Calculated properties

| crystal | symmetry | system | experimental value | functional | volume per atom [Å3/atom] |
|---|---|---|---|---|---|
| 4H-SiC | P63mc | +1% biaxial strain in the (10-10) plane | unstrained SiC (R3m): volume = 10.33 Å³/atom (diffraction) | MACE-MPA-0 (machine-learned potential) | 11 |
| Ir2Ag2AlAs | P4mm | - | - | PBE | 17 |